{"compound": "tetragonal ScNb₂Al", "space_group": "#123", "method": "BEEF-vdW", "volume [Å³/atom]": 18}
{"compound": "monoclinic Al₂IBr", "space_group": "#12", "method": "optPBE-vdW", "mean electron effective mass [m_e]": 0.54}
{"compound": "TiPdGe", "space_group": "F-43m", "system": "-1.5% biaxial strain in the (110) plane", "method": "DFT-LDA", "energy relative to the unstrained cell [meV/atom]": 6.941, "mean in-plane stress, positive in tension [GPa]": -4.312}
{"compound": "tetragonal PbGeSe₂", "space_group": "#129", "method": "HSE06 hybrid DFT", "calculated smallest direct gap [eV]": 0.703}
{"compound": "K3NaS4O10", "space_group": "Pm", "method": "DSH", "calculated band gap [eV]": 7.1}
{"compound": "tetragonal TaCuZn₂", "space_group": "#123", "method": "HSE06 hybrid DFT", "lowest optical phonon at the zone centre (negative if imaginary) [cm⁻¹]": 110.8}
{"compound": "Ir2NiCoAl4", "space_group": "Cmmm", "method": "DFT (PBEsol)", "density of states within about 0.2 eV of the Fermi level [states/eV per atom]": 0.418, "shear modulus (Hill average) [GPa]": 108.3, "Young's modulus (Hill average) [GPa]": 277.9, "Poisson's ratio (Hill average)": 0.283, "longitudinal speed of sound in a polycrystal [km/s]": 5.935, "transverse speed of sound in a polycrystal [km/s]": 3.265}
{"compound": "Nb3In", "space_group": "P63/mmc", "method": "r2SCAN meta-GGA", "volume [Å³/atom]": 19, "experiment": "Nb3In (Pm-3n): volume 18.64 Å³/atom (diffraction)"}
{"compound": "tetragonal Zr₄Hf₃TiGe₄", "space_group": "#121", "method": "PET-MAD-S 1.6 (machine-learned potential)", "formation energy [eV/atom]": -0.7}
{"compound": "rhombohedral Ti₂Pt₂GeSi", "space_group": "#160", "system": "-3% biaxial strain in (0001), no Poisson relaxation", "method": "r2SCAN meta-GGA", "mean distance to the nearest neighbour [Å]": 2.496, "shortest distance from Ge to its first shell of neighbours [Å]": 2.508, "longest distance from Ge to its first shell of neighbours [Å]": 2.565}
{"compound": "monoclinic Zr₂FeGe", "space_group": "#11", "method": "r²SCAN+rVV10", "calculated band gap [eV]": 0.0}
{"compound": "solid hydrogen peroxide (HO)", "system": "under 6 GPa", "method": "HSE06+D3", "lattice constant a [Å]": 3.776, "lattice constant c [Å]": 7.297, "density [g/cm³]": 2.172, "mean distance to the nearest neighbour [Å]": 0.998, "shortest distance from H to its first shell of neighbours [Å]": 0.998, "longest distance from H to its first shell of neighbours [Å]": 0.998, "experiment": "HO (solid, P41212) at ambient pressure: density 1.6434 g/cm³ (268.7 K); HO (tetragonal, P41212) at ambient pressure: a = 4.03, c = 8.04 Å"}
{"compound": "hexagonal zirconium disulphide", "space_group": "#186", "system": "+2% uniaxial deformation along [112̄0]", "method": "HSE06+D3", "volume [Å³/atom]": 24}
{"compound": "SrAu2CuSn", "space_group": "I-4m2", "method": "HSE06 hybrid DFT", "bulk modulus [GPa]": 70}
{"compound": "CdZn3Se4", "space_group": "P-4m2", "system": "-1.5% biaxial strain in the (110) plane", "method": "HSE06 hybrid DFT", "lowest optical phonon at the zone centre (negative if imaginary) [cm⁻¹]": 46.23}
{"compound": "hexagonal YAu₅", "space_group": "#189", "method": "DFT (PBEsol)", "formation energy [eV/atom]": -0.4}
{"compound": "monoclinic TiSiC₂", "space_group": "#8", "method": "DFT (PBEsol)", "mean electron effective mass [m_e]": 0.61}
{"compound": "triclinic AgCuIn₂SeS₃", "space_group": "#1", "method": "DFT (PBEsol)", "bulk modulus [GPa]": 66}
{"compound": "D019 WIr₃", "method": "DFT (PBEsol)", "phonon-limited resistivity at 300 K [μΩ cm]": 16}
{"compound": "cubic BaPdTe", "space_group": "#216", "method": "PET-OMat-S (machine-learned potential)", "formation energy [eV/atom]": -1.0}
{"compound": "orthorhombic HfZr₃CN₂", "space_group": "#44", "method": "r2SCAN meta-GGA", "formation energy [eV/atom]": -1.4}
{"compound": "monoclinic FrRbAg₂Te₂", "space_group": "#12", "method": "PET-MAD-S 1.6+D3(BJ) (machine-learned potential)", "volume [Å³/atom]": 36}
{"compound": "tetragonal AlB₄P₄Sb", "space_group": "#82", "method": "DFT (PBEsol)", "bulk modulus [GPa]": 133}
{"compound": "rhombohedral strontium fluorotitanate", "space_group": "#166", "method": "rev-vdW-DF2", "calculated band gap [eV]": 4.3}